We ran PW91 on Al1 H4 Tl1 (I4/mcm) (biaxial ε∥ = +1.5%, (001) plane) (remark: doubtful: the gap is so narrow that the bands may be crossed or inverted) and found that its calculated Eg is 0.1 eV.

When scheelite-type LuVO₄ is calculated with PBE0, the calculated Eg is 4.9 eV. Experiment gives LuVO4 (I41/amd) a band gap of 3.87 eV (luminescence excitation spectra).

When As2 Ta1 W1 (Pmm2) (biaxial ε∥ = -2.4%, (100) plane) is calculated with r2SCAN+SOC, the calculated Eg is 0.0 eV.

When InGaSe2 (P-6m2) is calculated with DFT-HSE06, the calculated Eg is 1.3 eV.

When Hf2 Mo1 O8 Ti1 (P-42m) is calculated with DFT-r2SCAN, the calculated Eg is 0.5 eV.

When Mn1 Pd1 Sb1 (I-4m2) (using the CuMnSb cell parameters) is calculated with SCAN, the calculated Eg is 0.0 eV.

We ran DFT-HSE06 on ordered Ga₀.₇₅Al₀.₂₅N (P-43m) and found that its calculated Eg is 3.5 eV. Measurements on Ga0.75Al0.25N (alloy) find an optical gap of 4.2 eV (film, nanostructure, 10 K, approximate absorption edge, waveguide layer in GaN quantum dot heterostructure, photoluminescence excitation).

We ran revPBE on ilmenite MgSnO₃ (biaxial ε∥ = -1.5%, (0001) plane) and found that its calculated Eg is 3.1 eV. Measurements on MgSnO3 (phase not stated) find an optical gap of 3.38 eV (film, direct allowed, spray-deposited from 1:1 Mg:Sn solution, annealed at 500 C, Tauc plot).

We ran DFT (LDA) on ordered Ge₀.₇₅Si₀.₂₅ (Pmn2₁) and found that its calculated Eg is 0.2 eV.

When Co2 Li1 Sn1 (Fm-3m) is calculated with DFT-r2SCAN, the calculated Eg is 0.0 eV.

When a 2D sheet of In1 S3 Sb1 is calculated with DFT-PBE, the calculated Eg is 1.4 eV.

When In2AlAs2Bi (P3m1) (at 3 GPa) is calculated with DFT-HSE06, the calculated Eg is 0.0 eV.

When ordered In₀.₅Ga₀.₅P₀.₅As₀.₅ (R3m) is calculated with DFT-HSE06, the calculated Eg is 0.9 eV.

When C1 Cd1 F1 K1 O3 (P-6m2) is calculated with DFT-HSE06, the calculated Eg is 3.6 eV. Experiment gives C1 Cd1 F1 K1 O3 (P-6m2) an optical gap of 5.46 eV (powder, UV-vis diffuse reflectance).

When Al3 N8 V3 (Pm) is calculated with SCAN, the calculated Eg is 1.0 eV.

When HfNbCN (R3m) (+1.5% biaxial strain in the (0001) plane) is calculated with DFT-PBE, the calculated Eg is 0.0 eV.

When a 2D sheet of Bi1 Ge1 Sb1 Te4 (+2% equibiaxial in-plane strain) is calculated with HSE06@PBE (remark: doubtful: the k-points may have missed a band edge, or a crossing of bands), the calculated Eg is 0.5 eV.

When HfTlAlAs2 (P-4m2) is calculated with DFT-PBEsol, the calculated Eg is 0.0 eV.

When ordered Sc₀.₅In₀.₅N (Pna2₁) is calculated with B3LYP, the calculated Eg is 3.5 eV.

When As1 Na1 S1 Se1 (R3m) (using the NaSbSSe cell parameters) is calculated with HSE06@PBE, the calculated Eg is 1.2 eV.

When Cr5 Fe1 Se3 Te3 (P3m1) (biaxial ε∥ = -1%, (0001) plane) is calculated with DFT-PBE, the calculated Eg is 0.0 eV.

We ran DFT-PBE on a 2D sheet of Pt2 Se6 Sn1 (+1% equibiaxial in-plane strain) and found that its calculated Eg is 1.1 eV.

We ran DFT-PBE on YAl2N3 (Cmc21) (+2% uniaxial strain along [010]) and found that its calculated Eg is 2.4 eV.

When ordered NaBiTe₁.₅Se₀.₅ (Imm2) is calculated with HSE06@PBE, the calculated Eg is 0.8 eV.